* LaY2B6 in R-3m, No. 166: HSEsol near-Fermi-level density of states (DOS, window half-width ≈ 0.2 eV) 0.318 states/eV per atom
* Sc2TaCo in Imm2, No. 44, (010) biaxial strain, ε = -1%: r2SCAN near-Fermi-level density of states (DOS, window half-width ≈ 0.2 eV) 0.736 states/eV per atom, average electron speed at the Fermi level 2.974 10⁵ m/s, strain energy Es 2.859 meV atom⁻¹, mean in-plane stress (negative in compression) -2.534 GPa
* La3Si2C2 in I4/mmm, No. 139: PBEsol near-Fermi-level density of states (DOS, window half-width ≈ 0.2 eV) 0.703 states/eV per atom, Voigt–Reuss–Hill shear modulus 36.99 GPa, isotropic Young's modulus in the Voigt–Reuss–Hill (VRH) scheme 95.93 GPa, C11 127.9 GPa, C12 80.18 GPa, C13 39.86 GPa
* Ni8N in Fm-3m, No. 225, FM ordering: TASK near-Fermi-level density of states (DOS, window half-width ≈ 0.2 eV) 1.360 states/eV per atom, near-EF spin polarization -63.38 %, largest local spin magnetic moment μ_spin 0.847 Bohr magnetons
* CuMg3O4 in R-3m, on the lattice of CdMg3O4: r2SCAN near-Fermi-level density of states (DOS, window half-width ≈ 0.2 eV) 0.535 states/eV per atom, near-EF spin polarization -100 %, largest local spin magnetic moment μ_spin 0.632 Bohr magnetons
* Hf2TeSe in P-6m2: HSE03 near-Fermi-level density of states (DOS, window half-width ≈ 0.2 eV) 0.250 states/eV per atom, average electron speed at the Fermi level 4.828 10⁵ m/s
* Y2Zn2Cd in P4/mbm, No. 127: HSE06 (remark: doubtful) near-Fermi-level density of states (DOS, window half-width ≈ 0.2 eV) 0.569 states/eV per atom
* Fe5CoSi2 in P-4m2: AM05 near-Fermi-level density of states (DOS, window half-width ≈ 0.2 eV) 0.550 states/eV per atom, near-EF spin polarization 0.23 %, largest local spin magnetic moment μ_spin 2.578 Bohr magnetons
* L12 Pt3Ag in Pm-3m, No. 221, uniaxial [110] strain of +1%, laterally clamped: SCAN (remark: doubtful) near-Fermi-level density of states (DOS, window half-width ≈ 0.2 eV) 0.871 states/eV per atom
* Ni2In in P-3m1, No. 164: LDA near-Fermi-level density of states (DOS, window half-width ≈ 0.2 eV) 0.674 states/eV per atom
* Y2Ag in P-62m, No. 189: r2SCAN near-Fermi-level density of states (DOS, window half-width ≈ 0.2 eV) 0.663 states/eV per atom
* HfNb2Si2C5 in R3m, -4.5% biaxial strain in the (0001) plane: OFR2 near-Fermi-level density of states (DOS, window half-width ≈ 0.2 eV) 0.431 states/eV per atom
* BaHgIn in P63/mmc: SG4 (remark: doubtful) near-Fermi-level density of states (DOS, window half-width ≈ 0.2 eV) 0.576 states/eV per atom
* Pt2CuAl in P2/m, No. 10, uniaxial strain ε = -2% along [001]: AM05 near-Fermi-level density of states (DOS, window half-width ≈ 0.2 eV) 0.480 states/eV per atom, average electron speed at the Fermi level 4.990 10⁵ m/s
* cubic TiAl3, uniaxial [110] strain of -3%, laterally clamped: r2SCAN near-Fermi-level density of states (DOS, window half-width ≈ 0.2 eV) 0.537 states/eV per atom, average electron speed at the Fermi level 5.409 10⁵ m/s, strain energy Es 11.24 meV atom⁻¹, longitudinal stress in uniaxial tension (+) or compression (−) -8.027 GPa
* CoCu in Pm-3m, No. 221, at p = 10 GPa: SCAN+rVV10 near-Fermi-level density of states (DOS, window half-width ≈ 0.2 eV) 0.795 states/eV per atom, average electron speed at the Fermi level 3.959 10⁵ m/s, near-EF spin polarization -63.14 %, largest local spin magnetic moment μ_spin 1.764 Bohr magnetons
* V2Fe3Pt3 in Pmmm, No. 47: MGGAC (remark: doubtful) near-Fermi-level density of states (DOS, window half-width ≈ 0.2 eV) 0.501 states/eV per atom, near-EF spin polarization -76.10 %, largest local spin magnetic moment μ_spin 3.089 Bohr magnetons
* Ca2MgCo2 in Immm, No. 71, keeping the Ca2MgRh2 lattice: PBEsol near-Fermi-level density of states (DOS, window half-width ≈ 0.2 eV) 1.002 states/eV per atom, near-EF spin polarization -59.11 %, Voigt–Reuss–Hill shear modulus 25.25 GPa, isotropic Young's modulus in the Voigt–Reuss–Hill (VRH) scheme 62.49 GPa, largest local spin magnetic moment μ_spin 0.915 Bohr magnetons, Hill-averaged Poisson ratio 0.238
* tetrataenite (FeNi), uniaxial strain ε = -2.4% along [001]: PBEsol+SOC near-Fermi-level density of states (DOS, window half-width ≈ 0.2 eV) 0.652 states/eV per atom, largest local spin magnetic moment μ_spin 2.568 Bohr magnetons, magnitude of the largest atomic orbital magnetic moment 0.053 Bohr magnetons; vs measured: unstrained FeNi (alloy, Fm-3m): ordered moment 2.6 μB (for Fe, neutron diffuse scattering)
* α-NbPd3: revTPSS near-Fermi-level density of states (DOS, window half-width ≈ 0.2 eV) 0.468 states/eV per atom, average electron speed at the Fermi level 4.549 10⁵ m/s
* AgAl2S4 in P-42m, +1% biaxial strain in the (001) plane: PBEsol near-Fermi-level density of states (DOS, window half-width ≈ 0.2 eV) 0.593 states/eV per atom, strain energy Es 1.218 meV atom⁻¹, mean in-plane stress (negative in compression) 0.815 GPa
* PdPtSi in P4/nmm, No. 129: r2SCAN near-Fermi-level density of states (DOS, window half-width ≈ 0.2 eV) 0.272 states/eV per atom
* SrPbO3 in Pm-3m, No. 221: HSE06 near-Fermi-level density of states (DOS, window half-width ≈ 0.2 eV) 0.062 states/eV per atom, Voigt–Reuss–Hill shear modulus 71.14 GPa, isotropic Young's modulus in the Voigt–Reuss–Hill (VRH) scheme 181.4 GPa, C11 261.8 GPa, C12 70.50 GPa, C44 58.27 GPa
* BaMn2PAs in I4mm: rMS-RPBEl near-Fermi-level density of states (DOS, window half-width ≈ 0.2 eV) 0.601 states/eV per atom, near-EF spin polarization -18.31 %, largest local spin magnetic moment μ_spin 1.942 Bohr magnetons
* C15 ScAl2, keeping the UAl2 lattice: HSE06 near-Fermi-level density of states (DOS, window half-width ≈ 0.2 eV) 0.488 states/eV per atom
* GdSc2ZnN in P4/mmm, at 10 GPa: HSE06 near-Fermi-level density of states (DOS, window half-width ≈ 0.2 eV) 0.430 states/eV per atom, near-EF spin polarization -29.42 %, largest local spin magnetic moment μ_spin 7.019 Bohr magnetons
* ε-Ti2N in P42/mnm, -1.5% uniaxial strain along [001]: WC near-Fermi-level density of states (DOS, window half-width ≈ 0.2 eV) 0.482 states/eV per atom
* Al3Mo2Cu in P4/mmm, No. 123, (001) biaxial strain, ε = -2%: r2SCAN near-Fermi-level density of states (DOS, window half-width ≈ 0.2 eV) 0.513 states/eV per atom, mean in-plane stress (negative in compression) -5.130 GPa
* PtPd2NiGe4 in Pm: WC near-Fermi-level density of states (DOS, window half-width ≈ 0.2 eV) 0.303 states/eV per atom
* Ta2TiVC3 in Cm, No. 8: PBEsol near-Fermi-level density of states (DOS, window half-width ≈ 0.2 eV) 0.444 states/eV per atom
* AgCu2Sn4 in R-3m, No. 166: HISS near-Fermi-level density of states (DOS, window half-width ≈ 0.2 eV) 0.336 states/eV per atom
* Cd3SnTe4 in Pm-3m, No. 221, +0.75% [110]/[001] shear strain: r2SCAN-L near-Fermi-level density of states (DOS, window half-width ≈ 0.2 eV) 0.185 states/eV per atom, strain energy Es 0.085 meV atom⁻¹, τ 0.147 GPa